Computed values

Zn2Au2Sr (I4/mmm) by DFT-HSE06 => density of states N(E) averaged over approximately EF ± 0.2 eV 0.385 states/eV per atom
PdYGe2 (R-3m) by DFT-HSE06 => density of states N(E) averaged over approximately EF ± 0.2 eV 0.263 states/eV per atom, average vF 7.141 10⁵ m/s
NaCuGaBO4 (I-4) by DFT-r2SCAN => heat of formation -1.83 eV per atom
RuAl2 (Fddd) by PET-OMAD-S (machine-learned potential) => shear modulus (VRH average) 96.13 GPa, modulus of elasticity (Hill average) 241.6 GPa, energy per atom referenced to the I4/mmm structure -30.35 meV/atom, ν_VRH 0.257, longitudinal wave speed cL in a polycrystal 6.842 km s⁻¹, transverse wave speed cT in a polycrystalline solid 3.916 km s⁻¹
MgCs2I3Br (Immm) by vdW-DF-C09 (remark: doubtful) => directionally averaged hole effective mass (harmonic mean) 2.574 m_e
In2Se5 (I4/m) by PBEsol+D3(BJ) (remark: doubtful) => directionally averaged hole effective mass (harmonic mean) 0.686 m_e
tetragonal NbYO4 (I41/a) by MACE-MPA-0 (machine-learned potential) => heat of formation -3.27 eV per atom
Al2GeSi (Cm) by DFT-PBEsol => heat of formation 0.12 eV per atom
Ag2GaBO4 (I-4), -0.75% biaxial strain in the (001) plane by N12-SX => calculated VBM–CBM gap 2.03 eV
Zn4MgSe2Te3 (R3m), ε_[1-100] = +2%, uniaxial by DFT-HSE06 => lowest q = 0 optical phonon frequency ν_opt (minus sign if imaginary) 28.73 1/cm
ZnYAsO (P4/nmm) by LAK => calculated VBM–CBM gap 1.78 eV [lab value: band gap 1.9 eV (optical)]
InCu4Sc (F-43m) by PET-OMAD-S (machine-learned potential) => compression modulus 120 GPa
FeCaOTe (P21/m), in the unit cell of CaFeOSe by BLYP+U => magnetic moment per atom 0.00 μB/atom
IrNi2Ge4 (R-3m) by DFT (LDA) => heat of formation -0.29 eV per atom
Ge2Sn2TeSSe2 (Cm) by DFT-PBEsol => volume 24.6 Å³/atom
TlSbF6 (C2/m) by DFT (LDA) (remark: doubtful) => effective mass of electrons 0.99 m_e